At the r²SCAN+D3(BJ) level, W₂Re₂S₇Se (space group Pm) shows an average DOS within approximately ±0.4 eV of the Fermi level of 0.378 states/eV per atom. According to r2SCAN meta-GGA, intermetallic Li₆CuAl (space group P6̄m2) has a c-axis length of 4.679 Å and a calculated density of 1.693 g/cc. At the DFT (PBEsol) level, barium calcium titanium oxide (BaCaTi₂O₆) (space group P4/mmm) (biaxial ε∥ = +1%, (001) plane) shows an a-axis length of 3.947 Å, a c-axis length of 7.754 Å, a calculated density of 5.073 g/cc, a mean nearest-neighbor separation of 2.103 Å, a shortest center-to-vertex distance in the Ti coordination polyhedron of 1.882 Å and a maximum first-shell Ti–neighbour separation r_max of 1.995 Å. According to r2SCAN meta-GGA, Pb3Cl5Br (space group Cmc21) (at 4.5 GPa) (remark: doubtful) has a CBM effective mass of 0.70 mₑ. According to r2SCAN meta-GGA, intermetallic TaWRu (space group Amm2) has a calculated density of 16.22 g/cc, a mean nearest-neighbor separation of 2.681 Å, an a-axis length of 3.158 Å, a unit-cell parameter b of 4.428 Å, a c-axis length of 13.64 Å and a mean distance d_avg of the 8 nearest atoms from the Ru site of 2.765 Å. According to revPBE, In₅P₂As₂Sb (space group R3m) (remark: doubtful: it includes the strain energy of another functional's geometry) has a formation energy per atom of -0.2 eV per atom. According to DFT (PBE), GaAlSe3 (space group Cm) has a formation energy per atom of -0.6 eV per atom. According to Stillinger-Weber (force field), HgZn₇Se₄S₄ (space group Pm) (biaxial ε∥ = -1%, (001) plane) has a mean atomic volume of 22 Å³/atom. According to DFT (PBEsol), intermetallic LiAg₂ (space group P6/mmm) has a mean atomic volume of 17 Å³/atom. According to DFT-LDA, lead cadmium sulfide (PbCdS₂) (space group P3m1) has a mean atomic volume of 28 Å³/atom. Experimentally, unstrained MnS2 (hauerite, Pa-3) has a density of 3.46 g/cm³ (from specific gravity). At the DFT (PBEsol) level, manganese disulfide (space group Pnma) (biaxial ε∥ = +1.6%, (001) plane) shows an a-axis length of 11.63 Å, a unit-cell parameter b of 3.314 Å, a c-axis length of 4.948 Å, a calculated density of 4.146 g/cc, a mean nearest-neighbor separation of 2.262 Å and a shortest center-to-vertex distance in the S coordination polyhedron of 2.238 Å. At the PET-OMat-S (machine-learned potential) level, Cu₂Ga₂SSe₃ (space group C2) (remark: without LO-TO splitting) shows a top zone-centre optical mode of 304 cm⁻¹. At the DFT-LDA level, hafnium tin oxide (HfSnO₄) (space group Cmmm) (lattice parameters set to HfGeO₄ values) shows an εs of 16. In the lab, CoO (Fm-3m) shows a shear modulus of 70 GPa, a Young's modulus of 186 GPa (cubic, polycrystal, 293 K), a C11 of 261.23 GPa (single crystal, 298 K), a C12 of 146.99 GPa (single crystal, 298 K) and a C44 of 83 GPa (single crystal, 298 K). At the MACE-MPA-0 (machine-learned potential) level, rock-salt cobalt(II) oxide (remark: not the ground state) shows a G_Hill of 80.05 GPa, an isotropic Young's modulus in the Voigt–Reuss–Hill (VRH) scheme of 203.2 GPa, a C11 of 258.1 GPa, a C12 of 91.36 GPa and a C44 of 77.90 GPa. At the SevenNet-0 (machine-learned potential) level, lithium tantalum niobium oxide (Li₂TaNbO₆) (space group R3̄) shows a C44 of 93.67 GPa, a Poisson's ratio (Voigt–Reuss–Hill average) of 0.235, an aggregate compressional wave velocity VP of 6.361 km/s, a S-wave velocity of the polycrystalline material of 3.744 km/s and a Debye temperature ΘD from the average sound velocity of 555.4 K. According to DFT (PBEsol), lead tin titanium oxide (Pb₃SnTi₂O₉) (space group P4/mmm) has a CBM effective mass of 0.68 mₑ. At the DFT-LDA level, an ultrathin sheet of LiO₄I shows an E_vac − E_VBM of 8.5 eV. At the PET-OMat-S (machine-learned potential) level, ordered AlP₀.₇₅As₀.₂₅ (space group Amm2) shows a mean atomic volume of 22 Å³/atom. At the CHGNet 0.3.0 (machine-learned potential) level, ordered In₀.₇₅Ga₀.₂₅N (space group P3m1) (biaxial ε∥ = -1%, (0001) plane) shows a mean atomic volume of 15 Å³/atom. At the rev-vdW-DF2 level, tantalum tin platinum telluride (TaSnPt₂Te₈) (space group P2/m) (biaxial ε∥ = +1.5%, (001) plane) shows an average DOS within approximately ±0.4 eV of the Fermi level of 0.568 states/eV per atom, a strain energy Es of 2.399 meV atom⁻¹ and a mean in-plane normal stress in the tension-positive convention of 0.941 GPa. According to HSE06 hybrid DFT, Li₂CuClBr₂ (space group P3m1) has a computed minimum vertical band gap of 4.050 eV. At the DFT-LDA level, scandium niobium selenide (ScNbSe₄) (space group P6̄m2) shows a mean atomic volume of 21 Å³/atom. At the HSEsol level, Ga₃AlP₂As₂ (space group Cm) (uniaxially strained by +0.75% along [001]) shows a computed minimum vertical band gap of 1.757 eV. According to DFT (PBE), AlB4N4P (space group R3m) (+0.75% biaxial strain in the (0001) plane) has an average DOS within approximately ±0.2 eV of the Fermi level of 0.037 states/eV per atom, a strain energy Es of 1.389 meV atom⁻¹ and a mean in-plane normal stress in the tension-positive convention of 4.031 GPa. At the DFT (PBEsol) level, BaPbTi2O6 (space group Fm-3m) shows a mean atomic volume of 12 Å³/atom. At the PET-MAD-S 1.6+D3(BJ) (machine-learned potential) level, magnesium orthogermanate (space group P3̄m1) (uniaxially strained by -0.8% along [112̄0]) shows a strain energy Es of 0.358 meV atom⁻¹ and a tension-positive uniaxial stress of -1.317 GPa. In experiments on unstrained FeO (Fm-3m), the volume is 10.12 Å³/atom (298 K, diffraction). According to DFT (PBE), FeO (space group Fm-3m) (+4.5% uniaxial strain along [111]) has a mean atomic volume of 10 Å³/atom. At the r2SCAN meta-GGA level, α-titanium (space group P6₃/mmc) shows an average DOS within approximately ±0.2 eV of the Fermi level of 0.896 states/eV per atom and a Fermi-surface average of vF of 3.173 10⁵ m/s. According to MACE-MPA-0 (machine-learned potential), sodium chromium selenide (NaCrSe₂) (space group R3̄m) (remark: without LO-TO splitting) has a top zone-centre optical mode of 243 cm⁻¹. In experiments on NbIr (P4/mmm), the volume is 15.65 Å³/atom (diffraction). At the r2SCAN meta-GGA level, intermetallic NbIr (space group Pmma) shows a mean atomic volume of 16 Å³/atom. According to r2SCAN meta-GGA, hexagonal-diamond germanium (remark: doubtful: it includes the strain energy of another functional's geometry) has an energy relative to the Cmcm phase of -87.07 meV atom⁻¹. At the PBEsol+D3(BJ) level, LiS2O2Cl (space group Imm2) shows a computed band gap Eg of 1.8 eV.